[DFT (PBE)] MnNiAgIn intermetallic (P4mm, No. 99) (remark: not the ground state): formation energy = 0.16 eV per atom
[DFT (PBE)] GaBP2 (R3m, No. 160): formation energy = -0.15 eV per atom
[DFT (PBEsol)] BaSrHf2O6 (Amm2) (remark: doubtful): formation energy = -3.40 eV per atom
[r2SCAN meta-GGA] lead zinc hydride Pb2ZnH6 (I4/mmm, No. 139): formation energy = 0.38 eV per atom
[PBE+U] Mn3NiSi2O8 (Imma, No. 74): formation energy = -2.42 eV per atom
[MACE-MPA-0 (machine-learned potential)] Ge2SnC3 (P3m1, No. 156) (remark: doubtful: it includes the strain energy of another functional's geometry): formation energy = 0.86 eV per atom
[SevenNet-l3i5 (machine-learned potential)] C15 HfV2 (Fd-3m): formation energy = 0.03 eV per atom
[DFT (PBE)] high quartz (SiO2): formation energy = -2.64 eV per atom; vs experimental value: SiO2 (alpha quartz, P3121): formation enthalpy = -910.7 kJ/mol (single crystal, 298.15 K)
[PBE+D3] In4Te2SeS (P3m1, No. 156), P3m1 ordering, 12% unlike pairs (remark: doubtful: it includes the strain energy of another functional's geometry): formation energy = -0.44 eV per atom
[DFT (PBE)] nickel silicide NiSi (F-43m, No. 216): formation energy = 0.24 eV per atom; vs experimental value: NiSi (Pnma): formation enthalpy = -21.41 kcal/mol (298 K)
[DFT (PBEsol)] barium calcium titanium oxide BaCaTi2O6 (P4/mmm, No. 123): formation energy = -3.24 eV per atom
[AM05] FePtNi2 intermetallic (P-3m1, No. 164): formation energy = 0.00 eV per atom
[LAK] NbTiCN (Cm, No. 8) (remark: doubtful: it includes the strain energy of another functional's geometry): formation energy = -1.09 eV per atom
[DFT (PBEsol)] magnesium cadmium zinc oxide MgCd2ZnO4 (P3m1, No. 156): formation energy = -1.50 eV per atom
[DFT (PBEsol)] silver arsenide AgAs2 (Pnnm, No. 58) (remark: doubtful: it includes the strain energy of another functional's geometry): formation energy = 0.20 eV per atom
[DFT (PBE)] cobalt nickel silicide Co3Ni5Si8 (Pm, No. 6): formation energy = -0.52 eV per atom
[PET-OMAD-S (machine-learned potential)] zirconium tantalum germanide ZrTaGe2 (Pmmm, No. 47): formation energy = -0.38 eV per atom
[DFT (PBE)] spinel CuNi2S4: formation energy = -0.31 eV per atom
[DFT (PBE)] rhombohedral BaTiO3 (R3m): formation energy = -3.07 eV per atom; vs experimental value: BaTiO3 (P4mm): formation enthalpy = -1659.8 kJ/mol, or -3.4405 eV/atom (298 K)
[MACE-MPA-0 (machine-learned potential)] CoRu3Si8 (Pmmm) (remark: doubtful: it relaxed to a cell whose proportions differ from the given one's by over 8%): formation energy = -0.38 eV per atom
[DFT (PBEsol)] hafnium tantalum aluminum carbide HfTaAlC (P-3m1, No. 164), P-3m1 ordering, 17% unlike pairs (remark: doubtful: it includes the strain energy of another functional's geometry): formation energy = -0.72 eV per atom
[r2SCAN meta-GGA] In5PAs4 (R3m, No. 160): formation energy = -0.38 eV per atom
[RPBE] HfWO5 (I4mm) (remark: doubtful: it includes the strain energy of another functional's geometry): formation energy = -2.44 eV per atom
[PBE+U] Sr2Ca2Mn9O17 (C2): formation energy = -2.35 eV per atom
[optB88-vdW] Ti4VCN4 (R3m) (remark: doubtful: it includes the strain energy of another functional's geometry): formation energy = -1.66 eV per atom
[PET-OMat-S (machine-learned potential)] Fe2Co3PtNi2 intermetallic (Pmmm, No. 47): formation energy = -0.09 eV per atom
[SevenNet-l3i5 (machine-learned potential)] Hg3Zn2S3Se2 (R3m, No. 160): formation energy = -0.38 eV per atom
[PET-OMAD-S (machine-learned potential)] ZrS2 (I41/amd): formation energy = -1.49 eV per atom; vs experimental value: ZrS2 (P-3m1): formation enthalpy = -573 kJ/mol, or -1.98 eV/atom (powder, assessed value from the OECD NEA thermochemical review)
[DFT (PBE)] iron cobalt silicide Fe8Co3Si5 (Pm-3m, No. 221): formation energy = -0.27 eV per atom
[DFT (PBE)] lead zirconium titanium oxide Pb3ZrTi2O9 (Pm, No. 6) (remark: doubtful: it includes the strain energy of another functional's geometry): formation energy = -2.33 eV per atom
[r²SCAN+D3(BJ)] indium scandium aluminum oxide InScAl2O6 (P21/c, No. 14) (remark: doubtful: it includes the strain energy of another functional's geometry): formation energy = -2.91 eV per atom
[PBE+SOC] In5GaSbAs5 (Cm) (remark: doubtful: it includes the strain energy of another functional's geometry): formation energy = -0.20 eV per atom